DFT results

compound, space group, case, method, mean atomic volume [Å³/atom], measured
B₄C₃Ti₅, "Cmmm, No. 65", -, r2SCAN meta-GGA, 9.2, -
HfPtSi, "F4̄3m, No. 216", -, r2SCAN meta-GGA, 18.6, HfPtSi (Pnma): volume 15.91 Å³/atom (diffraction)
4H polytype of InSb, -, -, HSE06 hybrid DFT, 35.1, InSb (F-43m): volume 33.85 Å³/atom (diffraction)
LaAsO4, I41/amd, -, HSE06 hybrid DFT, 14.9, -
Fe₃Ni₂, "I4/mmm, No. 139", -, r2SCAN meta-GGA, 11.3, -
LuSc₃Se₄, "Pm3̄m, No. 221", -, r2SCAN meta-GGA, 20.9, -
B₆HfMg₂, "P6/mmm, No. 191", -, r2SCAN meta-GGA, 9.7, -
GeORa₃, "P6₃/mmc, No. 194", -, r2SCAN+rVV10, 33.1, -
CoCr₄O₈Zn, "F4̄3m, No. 216", -, r2SCAN+U, 10.3, -
BF₇S, "I4̄, No. 82", -, HSE06+D3, 17.4, BF7S (Pnma): volume 13.77 Å³/atom (diffraction)
Co₂Pd₃, "R3̄m, No. 166", -, r2SCAN meta-GGA, 13.5, -
BrNdO, "P4/nmm, No. 129", -, r2SCAN+rVV10, 20.4, volume 20.49 Å³/atom (diffraction)
alpha-Al2O3, R-3c, -, HSE06 hybrid DFT, 8.5, volume 8.50 Å³/atom (diffraction)
Ho₃Ni₂O₉Ta, "P2₁/c, No. 14", -, r2SCAN+U, 11.4, -
BeO₄V₂, "I4₁/a, No. 88", -, r2SCAN+U, 9.1, -
GeScTe, "P4/nmm, No. 129", -, r2SCAN+rVV10, 21.9, -
BiSbPo, P3m1, -, r2SCAN+rVV10, 34.6, -
zinc-blende BeTe, -, -, r2SCAN meta-GGA, 22.8, -
Ir₂NiSr₂, "Immm, No. 71", -, r2SCAN meta-GGA, 21.8, -
B₄Mn, "Pnnm, No. 58", -, r2SCAN meta-GGA, 7.2, B4Mn (C2/m): volume 7.33 Å³/atom (diffraction)
Ti₂V₂W₂Zn, "I4/mmm, No. 139", -, r2SCAN meta-GGA, 15.0, -
H₄Li₂Pd, "I4/mmm, No. 139", -, r2SCAN meta-GGA, 9.4, -
O₅SnTi₂, "Cmcm, No. 63", -, r2SCAN meta-GGA, 12.0, -
Au5Si3, C2, -, r2SCAN meta-GGA, 18.8, -
Cd₂KLaTe₄, "P3̄m1, No. 164", -, r2SCAN+rVV10, 36.7, -
CuTi6Nb3O20, C2, -, HSE06 hybrid DFT, 11.9, -
Au₃GdO₆, "P3̄m1, No. 164", -, HSE06 hybrid DFT, 14.6, -
TaNb2O3, P4/mmm, -, r2SCAN meta-GGA, 12.5, -
NaSbSe2, Fd-3m, -, r2SCAN meta-GGA, 25.7, -
B₅Cr₂SiV, "Pmm2, No. 25", without spin polarization, r2SCAN meta-GGA, 8.7, -
AsCa₂Mo₂O₁₂Rb₃, "C2/c, No. 15", -, r2SCAN meta-GGA, 17.5, -
Sc8O7, P-3m1, -, r2SCAN meta-GGA, 11.9, -